DFT results

- rock-salt BaS [Fm-3m]: PBE lattice constant a 6.426 Å, density 4.240 g/cm³, mean distance to the nearest neighbour 3.213 Å, shortest distance between two atoms 3.213 Å [observed: a = 6.388 Å (NaCl type, 294 K), density 4.25 g/cm³]
- InGa2As3 [Cm], S_As (next to 4 Ga), biaxial ε_∥ = +0.8% in (10-10) ({211} in cubic indices), 1/12 substitution: PBEsol (remark: doubtful) substitution energy -0.01 eV
- MgCdSSe [Pmm2], Te_Se, substituted fraction x = 1/8: LDA computed widest gap near the Fermi level 1.483 eV, computed gap between filled and empty levels 1.483 eV
- α-zirconium monosilicide [Pnma], (010) facet, slab thickness = 3.8 Å: PET-OMAD-S (machine-learned potential) surface energy 2.03 J/m²
- delta′-niobium mononitride [P6_3/mmc], (10-10) facet, slab thickness = 10.2 Å: PBEsol work function 3.75 eV [observed: NbN (phase not stated): work function 3.92 eV]
- NbO (niobium(II) oxide) [Pm-3m]: PBEsol volume 12.3 Å³ per atom [observed: volume 12.44 Å³/atom (diffraction)]
- RbNaBeF4 [P6_3]: PBEsol mean electronic relative permittivity 1.833, long-wavelength refractive index (mean over directions) 1.354, birefringence (extraordinary less ordinary index) 0.008
- NaMoO2 [R-3m], (11-20) facet, slab thickness = 7.1 Å: PBEsol work function 2.48 eV